Computed values

CdZn4S2Se3 (space group Imm2, #44); GGA-PBEsol; calculated band gap 1.15 eV
Cu2HgPbSe2Te2 (space group C2), -2% uniaxial strain along [001]; GGA-PBEsol; calculated band gap 0.00 eV
Li2SnGeSe4 (space group I-42m, #121); evGW@r2SCAN; calculated band gap 2.14 eV
Mn6SiGeC2 (space group I-42m); r2SCAN+rVV10; calculated band gap 0.00 eV
WPd3Cu2 (space group P4/mmm, #123), biaxial ε∥ = -2%, (001) plane; HSE; calculated band gap 0.00 eV
TaSiC2 (space group Pmm2, #25), in the GeSiC2 lattice; r²SCAN; calculated band gap 0.00 eV
GaSCl (space group Amm2, #38), under biaxial strain of +1.5% in the (001) plane, other dimensions fixed; r2SCAN+D3(BJ); calculated band gap 2.86 eV
C11H7N (space group P21, #4), biaxial ε∥ = +1.5%, (001) plane; r2SCAN50; calculated band gap 5.72 eV
double perovskite Ba2ZnWO6; HSE; calculated band gap 4.00 eV
Zr3NiLiCuAl3 (space group P-62c, #190), at a pressure of 3 GPa; r²SCAN; calculated band gap 0.00 eV
Sb3Ga2N5 (space group I-4m2); HSE; calculated band gap 0.00 eV
Co6NiPd (space group Pm, #6), Pm-ordered, unlike-pair fraction 67%; r²SCAN; calculated band gap 0.00 eV
SrZrSb2 (space group R-3m, #166), in the SrTiSb2 lattice; HSE; calculated band gap 0.00 eV
Ta2Se5 (space group Pmmn, #59), biaxial ε∥ = -2%, (001) plane; DD-r2SCANH; calculated band gap 1.46 eV
Pt5Sn2 (space group P4/mmm, #123), uniaxial [110] strain of +2%; HSE; calculated band gap 0.00 eV
RbNCO (space group R3m, #160), in the KNCO lattice; r²SCAN; calculated band gap 4.91 eV
Zr3CrAl2C2 (space group P3m1); HSE; calculated band gap 0.00 eV
NbSnSe4, 2D form, biaxially strained in plane by +1%; r²SCAN; calculated band gap 0.00 eV
Sr2PtIn3Ga4 (space group P-4m2); r²SCAN; calculated band gap 0.00 eV
TlSe-type InGaSe2, initial symmetry I4/mcm; HLE17; calculated band gap 0.51 eV
C18H10Cl2Sb2O4 (space group P21/c, #14); PBEsol+D3(BJ); calculated band gap 0.00 eV
wurtzite InSb (space group P63mc, #186), uniaxial [0001] strain of -2.4%; HSE; calculated band gap 0.43 eV; vs measured: unstrained InSb (sphalerite, F-43m): band gap = 0.18 eV (at Γ)
LiCo2SbSe4 (space group I-42m, #121); PBEsol+DMFT; calculated band gap 0.00 eV
Zn2SnPbW2O12 (space group P-3); GW (G0W0@r2SCAN); calculated band gap 2.46 eV
C42H24N16O2 (space group P-1, #2); TPSSh; calculated band gap 0.16 eV
Na3ScCl6 (space group R3, #146), in the Na3LuCl6 lattice; HSE; calculated band gap 5.76 eV
MgAl10O16 (space group R3m, #160), uniaxial strain ∥ [1-100]: +1.6%, transverse dimensions constant; PBE0; calculated band gap 7.19 eV
GePbC2 (space group P3m1, #156), at a pressure of 2 GPa; rev-vdW-DF2; calculated band gap 0.00 eV
Sc3ZrIn2C2 (space group P-3m1); GGA-PBEsol; calculated band gap 0.00 eV
KTlCl4 (space group I41/a, #88), biaxial ε∥ = +4.5%, (100) plane; HSE12; calculated band gap 4.22 eV
SnBr2 (space group P42/mnm, #136); GW (G0W0@r2SCAN); calculated band gap 2.39 eV; vs measured: SnBr2 (Pnma): band gap = 3.4 eV (powder, 300 K, diffuse reflectance)
MnFe6 (space group C2/m, #12), uniaxial [010] strain of +3%; PBEsol+DMFT (remark: not the ground state); calculated band gap 0.00 eV